DFT results

crystal & space group & system & experimental value & functional & remark & result \\
\hline
K3FeCo2F9 & P63/mmc & - & - & PBE+U & - & maximum local spin moment 3.800 μ_B \\
SrFe2TiO6 & R32 & - & - & LAK & not the ground state & maximum local spin moment 4.107 μ_B \\
Ca3MgCrO6 & C2/c & - & - & PBE+U & - & maximum local spin moment 2.030 μ_B \\
Bi2AlFeO6 & R3 & uniaxially strained by -3% along [0001] & - & WC & not the ground state & maximum local spin moment 3.711 μ_B; energy relative to the unstrained structure 4.915 meV per atom; uniaxial tensile stress (negative in compression) -4.574 GPa \\
Zr3MnO8 & Fmm2 & - & - & PBE+U & - & maximum local spin moment 3.190 μ_B \\
KCoO2 & Cmme & ε_biax = +2% in the (001) plane & - & LDA & - & maximum local spin moment 2.221 μ_B; energy relative to the unstrained structure 6.918 meV per atom; direction-averaged in-plane stress σip (positive for tension) 4.144 GPa \\
vanadium dichloride & C2/m & ε_biax = -3% in the (001) plane & - & WC & - & maximum local spin moment 2.293 μ_B \\
FeB2N3 & R32 & ε_biax = -0.8% in the (0001) plane & - & rev-vdW-DF2 & - & maximum local spin moment 0.692 μ_B; energy relative to the unstrained structure 2.418 meV per atom; direction-averaged in-plane stress σip (positive for tension) -5.263 GPa \\
InMnNb2O8 & C2/c & - & - & PBE+U & - & maximum local spin moment 3.870 μ_B \\
Ni2SeO4 & P4122 & - & - & PBE+U & - & maximum local spin moment 1.770 μ_B \\
Cs3NaFe2F8 & C2 & - & - & r²SCAN & - & maximum local spin moment 3.660 μ_B \\
MnV2P4O14 & P-1 & - & - & PBE+U & - & maximum local spin moment 4.690 μ_B \\
Fe2OSe & Cmmm & - & - & HSE06 & - & maximum local spin moment 3.133 μ_B \\
EuNbF7 & P21/m & - & - & PBE+U & - & maximum local spin moment 6.710 μ_B \\
Rb2Cr2Sb2O7 & C2/m & - & - & PBE+U & - & maximum local spin moment 2.810 μ_B \\
NiWO4 & P2/c & +3% uniaxial strain along [100] & unstrained NiWO4 (P2/c): ordered moment 2.25 μB (single crystal, for Ni, single-crystal neutron diffraction) & r²SCAN+rVV10 & not the ground state & maximum local spin moment 1.653 μ_B \\
vanadium dioxide & P21/c & constrained to the HfO2 lattice & - & PBEsol & doubtful & maximum local spin moment 0.784 μ_B \\
Mn2Ta2O7 & Fd-3m & - & - & PW91+U & not the ground state & maximum local spin moment 4.702 μ_B \\
NaFe4As12 & Im-3 & - & - & PBE & - & maximum local spin moment 0.720 μ_B \\
CrNbO4 & Cmcm & - & - & PBE & not the ground state & maximum local spin moment 2.957 μ_B \\
NbTi3Se8 & P-4m2 & external pressure of 1 GPa & - & LDA & - & maximum local spin moment 0.337 μ_B \\
La2FeAlO6 & P4/mmm & - & - & PBE & doubtful & maximum local spin moment 2.116 μ_B \\
Zn2Cr2Nb2O9 & P1 & - & - & PBE+U & - & maximum local spin moment 3.710 μ_B \\
manganese orthotellurate & R-3 & - & - & PBE+U & - & maximum local spin moment 4.620 μ_B \\